First-principles data

Calculations on tokyoite (Ba2HMnO9V2) with r2SCAN+U (remark: has imaginary modes; without LO-TO splitting) yield a highest Γ-point phonon frequency of 3040 cm^-1. Calculations on AlBa3ClS4 in No. 62 with r2SCAN+rVV10 yield a 1D u_rms(Ba) at 0 K of 0.041 angstrom, a 1D u_rms(Al) at 0 K of 0.049 angstrom, a 1D u_rms(S) at 0 K of 0.058 angstrom and a 1D u_rms(Cl) at 0 K of 0.064 angstrom. Calculations on O6Pt2Sr3 in No. 15 with r²SCAN (remark: without LO-TO splitting) yield a highest Γ-point phonon frequency of 617 cm^-1. Calculations on CrP4 in C2/c with r²SCAN yield a wavenumber shift per unit pressure of the highest-lying mode of 5.0 cm-1/GPa, a Grüneisen parameter γi of the highest-wavenumber mode of 0.84, a minimum mode Grüneisen parameter for frequencies at or above 50 cm-1 of 0.33 and an incompressibility of 88 GPa. When CrP4 (C2/c) is measured, the bulk modulus is 132.3 GPa (powder, X-ray diffraction in a diamond anvil cell). With HSE, we obtain for IrO4Sc in No. 14 an optical permittivity ε_opt of 10.5, a real part of the refractive index of 3.24, a birefringence of 0.772, a reflectance in the transparent region below the gap of 0.279 and an electronic polarisability of 12.2 Å³ per formula unit. Calculations on BaOSnTe in No. 62 with r2SCAN and r2SCAN+rVV10 yield a static εr of 32.7. With HSE06 with spin–orbit coupling, we obtain for hole carriers in olivine-type magnesium thioaluminate a S (900 K, doping 1e+18 cm⁻³) of 793 μV K⁻¹, a S (900 K, doping 1e+19 cm⁻³) of 595 μV K⁻¹, a S (900 K, doping 1e+20 cm⁻³) of 397 μV K⁻¹ and a S (900 K, doping 1e+21 cm⁻³) of 202 μV K⁻¹. With r2SCAN+rVV10 and r2SCAN, we obtain for Ba2Sb2Sn in No. 36 an elastic constant C44 of 13.7 GPa, an elastic constant C55 of 17.4 GPa and an elastic constant C66 of 16.8 GPa.